| Formula | Space group | System | Functional | Result | experimental value |
|---|---|---|---|---|---|
| BaLa2Cu6 | P6/mmm, no. 191 | - | r2SCAN meta-GGA | formation energy from the elements -0.12 eV atom⁻¹ | - |
| SnSi2O6(110) surface | C2/c, no. 15 | - | r2SCAN+rVV10 | E_vac − E_CBM (semilocal DFT) 3.62 eV; ionization energy (IE) calculated with a semilocal XC functional 7.76 eV | - |
| Ca2H3Br | P-3m1, no. 164 | face: (0 0 1) | r2SCAN, with faces that a learned potential relaxed and DFT didn't | formation energy of a 5 nm nanoparticle from MLIP-relaxed slabs (no DFT relaxation) -1.026 eV atom⁻¹ | - |
| YIr3B2 | P6/mmm | - | r2SCAN meta-GGA | average volume per atom 13.4 Å^3/atom | YIr3B2 (C2/m): volume = 13.18 Å³/atom (diffraction) |
| LaCuC | P42/mmc | compare: mixture | RPBE | GGA-RPBE atomic volume 18.70 Å^3/atom; RPBE enthalpy of formation ΔHf at 0 K -0.039 eV atom⁻¹ | - |
| nadorite (PbSbO2Cl) | - | - | a calculation of effective masses (r2SCAN on HSE06+D3's structure, without spin-orbit coupling) | average effective mass of holes 1.47 m₀; conduction-band density of states effective mass 0.32 m₀; electron effective mass in the lightest direction 0.29 m₀; electron effective mass in the heaviest direction 0.37 m₀; splitting between the lowest and next conduction bands at the conduction band minimum 0.61 eV; DOS effective mass md* for holes 3.24 m₀ | - |
| cubic perovskite CsCaCl3 | - | - | r2SCAN meta-GGA | average volume per atom 31.6 Å^3/atom | - |
| BaPd2As2(113) surface | P4/mmm, no. 123 | - | r2SCAN meta-GGA | work function 3.54 eV | - |